First-principles data

1. HfSSe (space group P3m1), -3.6% biaxial strain in the (0001) plane, other dimensions held: optB88-vdW strain energy per atom 32.85 meV/atom, average in-plane stress (tensile positive) -6.501 GPa
2. TiNb4N5 (space group Immm): PBE+SOC density of states within about 0.2 eV of the Fermi energy 0.363 states/eV per atom
3. potarite (PdHg) (space group P4/mmm): AM05 cell volume per atom 17.0 Å3/atom; vs experiment: volume = 16.95 Å³/atom (diffraction)
4. w-BN (space group P63mc), +1.6% biaxial strain in the (11-20) plane, other dimensions held: GLLB-SC electron effective mass 0.43 m_0
5. indium monosulfide, two-dimensional structure: r²SCAN+rVV10 IP 5.99 eV
6. C11b HfPd2, +2.4% (001) biaxial strain: r2SCAN cell volume per atom 17.2 Å3/atom
7. tantalum carbosulfide, two-dimensional structure: LDA (VWN) density of states within about 0.2 eV of the Fermi energy 0.279 states/eV per atom
8. rhombohedral SnSi4C3Ge2 (space group R3m), pressure: 8 GPa: GFN1-xTB (tight binding) cell volume per atom 14.9 Å3/atom